We ran HSE06 on Au2 Pd1(101̄1) surface (space group R3̄m) (6.1 Å film) and found that its work function is 4.96 eV.
When a Pd dopant on a B site (Pd_B) (site 2 of 4) in beta-B₃Si (1 in 24) is calculated with PBEsol+DMFT, the largest lasting moment of a d shell in the paramagnet is 0.039 μB and the largest instantaneous moment of a d shell is 0.789 μB.
When rutile TiO2 (space group P42/mnm) is calculated with PBEsol, the volume is 10.4 Å³/atom. Measurements on it find a volume of 10.39 Å³/atom (300 K, diffraction).
When Au3 Cu1 Hf2(110) surface (space group P4mm) (4.9 Å film) is calculated with r2SCAN (remark: doubtful), the density of states within about 0.2 eV of the Fermi level is 0.295 states/eV per atom.
When a S dopant on a Cl site (S_Cl) in a sheet of Cl2 O2 W1 (12.5% S) is calculated with HSE06, the computed gap between filled and empty levels is 1.291 eV, the net spin moment of the cell is 1 μB and the largest spin moment on one atom is 0.446 μB.
When Ir8 Pt1 (space group I4/mmm) is calculated with PBEsol, the lowest optical phonon at the zone centre (negative if imaginary) is 118.9 cm⁻¹.
When MgAg2SiS4 (space group Fmm2) is calculated with HLE17 (remark: doubtful), the hole mass (harmonic mean over directions) is 1.330 m_e.
When the (001) surface of InAlSe2 (space group C2/c) (22.1 Å film) is calculated with LDA (remark: doubtful: it includes the strain energy of another functional's geometry), the surface energy is 0.53 J/m2.
We ran MACE-MPA-0 (machine-learned potential) on an Ir dopant on an Al site (Ir_Al) in C11b Cr₂Al (space group I4/mmm) (1 in 9) and found that its substitution energy is 0.20 eV.
When Hf3 N4 Sc2(101̄0) surface (space group P3̄m1) (5.5 Å film) is calculated with PBEsol, the density of states within about 0.2 eV of the Fermi level is 0.742 states/eV per atom.
We ran HISS on Al substituting for Mo in MoP (space group P3m1) (1 in 18) and found that its density of states within about 0.4 eV of the Fermi level is 0.295 states/eV per atom.
When the (100) surface of In4GaP5 (space group I-4m2) (4.1 Å film) is calculated with HSEsol, the electron affinity is 3.66 eV.
We ran r2SCAN+D3(BJ) on Ni5AsSe2 (space group Fmmm) and found that its density of states within about 0.4 eV of the Fermi level is 0.704 states/eV per atom.
When an In dopant on a Ga site (In_Ga) in Al2 As2 Ga1 Sb1 (space group Imm2) (1 in 9) is calculated with HSE06, the computed widest gap near the Fermi level is 1.723 eV and the computed gap between filled and empty levels is 1.723 eV.
When a neutral S vacancy (V_S) in S1 Sc2 Se1 (space group P6₃/mmc) (32-atom cell) is calculated with r2SCAN (remark: doubtful: the average over energy may be far from the value at the Fermi level itself, and can even change the other way), the density of states within about 0.4 eV of the Fermi level is 0.486 states/eV per atom.
When La1 N2 O1 Ta1(010) surface (space group P2₁/m) (3.9 Å film) is calculated with MACE-MPA-0 (machine-learned potential), the surface energy is 0.85 J/m2.
When the (010) surface of Nb4W3 (space group Cm) (4.8 Å film) is calculated with HSE06, the density of states within about 0.2 eV of the Fermi level is 0.606 states/eV per atom.
We ran r2SCAN+SOC on In3 Ti1(100) surface (space group I4/mmm) (8.3 Å film) and found that its surface energy is 1.08 J/m2.
When the (110) surface of TiTaPtAl3 (space group Amm2) (8.2 Å film) is calculated with r2SCAN, the density of states within about 0.2 eV of the Fermi level is 0.602 states/eV per atom.
When a (010) thin film of Au1 Hf1 N1 (about 10 Å thick (on the ordered crystal's own axes)) is calculated with optB88-vdW, the density of states within about 0.2 eV of the Fermi level is 0.313 states/eV per atom.
We ran r2SCAN+D3(BJ) on a sheet of Mo2S2SeTe (space group Pm) (3 layers) (remark: doubtful) and found that its ionization energy is 4.01 eV.
When La2 O5 Se2 Ta2(101) surface (space group I4/mmm) (12.0 Å film) is calculated with PBEsol, the surface energy is 0.90 J/m2.
We ran r2SCAN on a neutral Ru vacancy (V_Ru) in Hf2 Ru1 Si2 (space group C2/m) (30-atom cell) and found that its density of states within about 0.4 eV of the Fermi level is 0.457 states/eV per atom.
We ran MVS on In1 Ni1 Ti1 Zn1 (space group F4̄3m) and found that its density of states within about 0.2 eV of the Fermi level is 0.528 states/eV per atom and its mean Fermi velocity is 3.870 10⁵ m/s.
We ran PBEsol on a (111) thin film of Al3 Ti1 (about 11 Å thick) and found that its work function is 4.48 eV.
We ran r2SCAN on Au2 Ga2 Y1 (space group I4/mmm) and found that its volume is 19.7 Å³/atom.
When As2 Ba1 Ca1 Cd1(010) surface (space group Cmc2₁) (8.8 Å film) is calculated with HSE06, the computed smallest direct gap is 1.075 eV.
We ran PET-OMat-S (machine-learned potential) on Al1 Mg2 Pd5(100) surface (space group Pbam) (13.5 Å film) and found that its surface energy is 1.36 J/m2.
When Au1 Cu1 Sn1(100) surface (space group I4/mmm) (4.1 Å film) is calculated with HSE06 (remark: doubtful: it includes the strain energy of another functional's geometry), the surface energy is 0.86 J/m2.
We ran HSEsol on the (110) surface of TiTaNbRh (space group F-43m) (8.9 Å film) and found that its work function is 4.48 eV.
When I12 Ni1 Sc7 (space group R3̄) is calculated with LDA, the largest spin moment on one atom is 0.000 μB.
We ran r2SCAN+rVV10 on a P dopant on an O site (P_O) (site 1 of 4) in mullite-type Bi₂Fe₄O₉ (1 in 18) (remark: not the ground state; doubtful: it includes the strain energy of another functional's geometry) and found that its substitution energy is 4.66 eV.